CaCu2SiP (space group I4mm) was studied in HSE06 (remark: without LO-TO splitting), where its highest zone-center phonon equals 452 cm-1.
AlPdMg₅ (space group P4/mmm, no. 123) was studied in PBEsol+SOC, where its density of states within about 0.2 eV of the Fermi level equals 0.335 states/eV per atom.
Within HSE06, GaMg₃La₄ (space group R-3m, no. 166) is found to have a volume of 30.1 Å³/atom.
Within MS0, Zr₃Te (space group P4/mmm, no. 123) is found to have a volume of 25.1 Å³/atom.
Zr₄Se₇S (space group Cm, no. 8) was studied in rVV10, where its volume equals 26.1 Å³/atom.
Co₂ZnTi₃ (space group P4/mmm, no. 123) was studied in PBEsol, where its density equals 6.765 g/cm³, its mean distance to the nearest neighbour equals 2.564 Å, its lattice constant a equals 2.991 Å, its lattice constant c equals 8.971 Å and its mean distance from the Zn site to its 14 nearest neighbours equals 2.825 Å.
VKOBr₃Cl (space group P1, no. 1) was studied in PBEsol, where its volume equals 25.5 Å³/atom.
TiGaB (space group P-6m2) was studied in AM05 (remark: doubtful: it includes the strain energy of another functional's geometry), where its energy of mixing from TiB2 and TiGa2 in the P6/mmm structure equals 414.5 meV/atom.
SrN₃I (space group P2₁/m, no. 11) was studied in BEEF-vdW, where its theoretical smallest direct gap equals 3.293 eV.
Within optB86b-vdW, ReWS₃Te (space group P3m1, no. 156) (strained +1.12% in shear between [0001] and [1-100]) is found to have a density of states within about 0.2 eV of the Fermi level of 0.360 states/eV per atom, an energy relative to the unstrained cell of 0.105 meV/atom and a shear stress of 0.151 GPa.
Within r2SCAN, Zn₂PdNiAs₂ (space group P-4m2, no. 115) (under uniaxial strain of -1.5% in the [100] direction) is found to have a lowest optical phonon at the zone centre (negative if imaginary) of 66.55 cm⁻¹.
Within HSE06, Li₂SiS₃ (space group Cmc2₁, no. 36) (external pressure of 4 GPa) is found to have a theoretical smallest direct gap of 4.389 eV.
Within r²SCAN+D4+SOC, Hg₃MgS₂SeTe (space group Cm, no. 8) is found to have a volume of 27.6 Å³/atom.
Experimentally, TiAu (Pm-3m) has a volume of 17.23 Å³/atom (diffraction). B11 TiAu (space group P4/nmm) was studied in vdW-DF3-opt2, where its volume equals 16.7 Å³/atom.
Hf₂S (dihafnium sulfide) (space group P6₃/mmc, no. 194) (biaxial ε_∥ = -2.4%, (10-10) plane) was studied in HSE06, where its lowest optical phonon at the zone centre (negative if imaginary) equals 85.03 cm⁻¹.
Within PBEsol+D3(BJ), ZnBeS₂ (space group P-4m2, no. 115) is found to have a static dielectric constant of 8.1.